DFT results

Formula; Symmetry; System; Theory; Theoretical band gap [eV]; expt.
WHfSiGe3; C2; -; MS0; 0.0; -
orthorhombic magnesium metagermanate; Pnma; fixed MgSiO3 cell; SG4; 4.5; unstrained MgGeO3 (Pbca): optical gap = 5.68 eV (polycrystal, 295 K, diffuse reflectance)